## MgPdI₆ in P312, no. 149
HSE06 hybrid DFT results
calculated smallest direct gap: 1.21 eV

## PbAl₃Te₄ in P3̄m1, no. 164
r2SCAN+rVV10 results
calculated smallest direct gap: 0.89 eV

## Na₂NiSe₂ in Cmc2₁, no. 36
HSE06 hybrid DFT results
calculated smallest direct gap: 2.46 eV

## Na₆MgCH₄I₈ in Pmm2, no. 25
HSE06 hybrid DFT results
calculated smallest direct gap: 3.82 eV

## LuBeAlC₂ in P3m1, no. 156
HSE06 hybrid DFT results
calculated smallest direct gap: 2.32 eV

## InGaTeO₆ in P312, no. 149
HSE06 hybrid DFT results
calculated smallest direct gap: 2.15 eV
density: 6.95 g/cm^3

## MgGeTe₂ in R3̄m, no. 166
HSE06+D3 results
calculated smallest direct gap: 1.74 eV
density: 5.82 g/cm^3
decomposition energy ΔE_d (compound minus competing phases): 54 meV per atom

## Rb2CdO2 in Pbcn
HSE06 hybrid DFT results
calculated smallest direct gap: 2.71 eV

## BiNbO₄ (bismuth niobate) in P2/c, no. 13
HSE06 hybrid DFT results
calculated smallest direct gap: 3.32 eV
expt.: BiNbO4 (P-1): band gap = 3.36 eV (powder, diffuse reflectance)

## Rb₂PbCl₆ (rubidium hexachloroplumbate) in Fm3̄m, no. 225
HSE06 hybrid DFT results
calculated smallest direct gap: 2.29 eV

## Sc2MoO6 in C2
r2SCAN+rVV10 results
calculated smallest direct gap: 2.68 eV

## Cr2Se3 in R-3c
HSE06 hybrid DFT results
calculated smallest direct gap: 0.73 eV

## InBr (indium(I) bromide) in P4/nmm, no. 129
HSE06 hybrid DFT results
calculated smallest direct gap: 1.52 eV
expt.: InBr (Cmcm): smallest direct gap = 2.33 eV (2 K, polarised reflection)

## Hg₂GeS₄ in I4̄2m, no. 121
HSE06 hybrid DFT results
calculated smallest direct gap: 2.06 eV

## Ca3MgSi2 in Pmc21
HSE06 hybrid DFT results
calculated smallest direct gap: 0.55 eV

## Cs₂Tl₂V₂O₇ in P3̄m1, no. 164
HSE06 hybrid DFT results
calculated smallest direct gap: 3.46 eV

## Na2LiAgTe2 in Ibam
r2SCAN+rVV10 results
calculated smallest direct gap: 2.67 eV

## Sr₄SnS₅ in I4, no. 79
HSE06 hybrid DFT results
calculated smallest direct gap: 2.83 eV
density: 3.85 g/cm^3

## SrAu₂SiSe₄ in I222, no. 23
HSE06 hybrid DFT results
calculated smallest direct gap: 1.73 eV

## KAs4O6I in P6/mmm
HSE06 hybrid DFT results
calculated smallest direct gap: 4.09 eV

## BaTaNbO₆ in P2, no. 3
r2SCAN meta-GGA results
calculated smallest direct gap: 3.09 eV

## RbYTe₂ in P6₃/mmc, no. 194
HSE06 hybrid DFT results
calculated smallest direct gap: 2.90 eV
density: 4.75 g/cm^3
decomposition energy ΔE_d (compound minus competing phases): -117 meV per atom

## AgTmGe2S4 in Cm
HSE06 hybrid DFT results
remark: 4f levels left out
calculated smallest direct gap: 0.99 eV

## monoclinic Ba₂BiSbO₆
HSE06 hybrid DFT results
calculated smallest direct gap: 3.96 eV
calculated energy gap including spin-orbit interaction: 2.53 eV

## 1T-SnSe2 in P-3m1
HSE06 hybrid DFT results
calculated smallest direct gap: 1.85 eV
expt.: smallest direct gap = 1.62 eV (CdI2 type (C6), direct transition, optical absorption)

## TiIrBi in F4̄3m, no. 216
HSE06 hybrid DFT results
calculated smallest direct gap: 1.39 eV

## laurionite (lead hydroxychloride)
HSE06 hybrid DFT results
calculated smallest direct gap: 4.51 eV

## PbSnOF₂ in C2/m, no. 12
HSE06 hybrid DFT results
calculated smallest direct gap: 3.05 eV

## SrCdSiS₄ in Ama2, no. 40
HSE06 hybrid DFT results
calculated smallest direct gap: 3.94 eV

## La₆PtBr₁₀ in P1̄, no. 2
HSE06 hybrid DFT results
calculated smallest direct gap: 0.69 eV

## LiRaBr₃ in I4/mcm, no. 140
HSE06 hybrid DFT results
calculated smallest direct gap: 4.92 eV

## Hg3Se2Br2 in Pmc21
HSE06+D3 results
calculated smallest direct gap: 0.75 eV
density: 7.18 g/cm^3
decomposition energy ΔE_d (compound minus competing phases): 76 meV per atom
expt.: Hg3Se2Br2 (C2/m): band gap = 2.22 eV (direct); Hg3Se2Br2 (monoclinic, C2/m): density = 7.577 g/cm³ (calculated from lattice parameters)